First-principles data

Formula & Space group & System & Functional & Remark & Volume [Å³ per atom] & expt. \\
\hline
SbB2N3 & Cmcm & at 4 GPa & rev-vdW-DF2 & - & 10.8 & - \\
HgIn & R-3m & -1.2% biaxial strain in the (0001) plane & r2SCAN+SOC & - & 24.9 & unstrained HgIn (R-3m): volume 24.12 Å³/atom (diffraction) \\
Ga2AlPAs2 & Pm & - & MACE-MPA-0 (machine-learned potential) & - & 22.6 & - \\
low cristobalite (silicon(IV) oxide) & - & - & PET-OMAD-S (machine-learned potential) & - & 14.9 & volume 14.40 Å³/atom (338 K, diffraction) \\
trigonal TiCo6Sn3Si3 & P3m1 & - & PBE & - & 13.9 & - \\
monoclinic Sr4Cr6MoO16 & C2 & - & PBE+U & - & 18.1 & - \\
t-zirconium(IV) oxide & - & - & PBE & - & 11.4 & volume 11.16 Å³/atom (diffraction) \\
BaFe2S3 & Cmcm & - & PBEsol & - & 19.0 & volume 21.70 Å³/atom (diffraction) \\
orthorhombic titanium monoaluminide & Pmm2 & - & EAM (force field) & doubtful: it relaxed to a cell whose proportions differ from the given one's by over 8% & 16.7 & - \\
orthorhombic Mg2CdZn2O5 & Imm2 & - & r2SCAN & - & 12.6 & - \\
hexagonal CoFe & P-6m2 & - & LDA & - & 9.6 & CoFe (Pm-3m): volume 11.66 Å³/atom (diffraction) \\
monoclinic CoCuAl5 & Cm & - & PBEsol & - & 14.2 & - \\
monoclinic Mg4TeSeS2 & Cm & - & r2SCAN & - & 25.9 & - \\
Sr3ZrSn2O9 & Cmmm & - & PET-OMAD-S (machine-learned potential) & - & 13.6 & - \\
monoclinic Ga4Al4N7P & Cm & (010) plane strained biaxially by +1.2% & MACE-MPA-0+D3(BJ) (machine-learned potential) & - & 12.1 & - \\
Li2PbTeO6 & R3 & - & LDA & - & 10.6 & - \\
orthorhombic CoAgIr & Imm2 & - & PBEsol & - & 14.0 & - \\
pyrochlore Lu2Ti2O7 & Fd-3m & -2% biaxial strain in the (001) plane & PBEsol & - & 10.8 & - \\
trigonal InGa3Se2S2 & P3m1 & (0001) plane strained biaxially by +1% & LDA & - & 23.6 & - \\
isoferroplatinum (FePt3) & - & - & SevenNet-0 (machine-learned potential) & not the ground state & 14.6 & volume 14.42 Å³/atom (diffraction) \\
orthorhombic disodium disilicate & Ccc2 & (001) plane strained biaxially by +0.5% & r2SCAN & - & 13.8 & unstrained Na2Si2O5 (P21/c): volume 13.09 Å³/atom (diffraction) \\
trigonal GaAlP2 & P3m1 & -1.6% [0001] uniaxial strain & BLYP & - & 21.9 & - \\
MnGeS2 & C2/m & -1.5% biaxial strain in the (001) plane & PBE & - & 18.3 & - \\
rhombohedral LaAlO3 & R-3c & +1% uniaxial strain along [0001] & vdW-DF & - & 11.6 & unstrained LaAlO3 (R-3c): volume 10.85 Å³/atom (diffraction) \\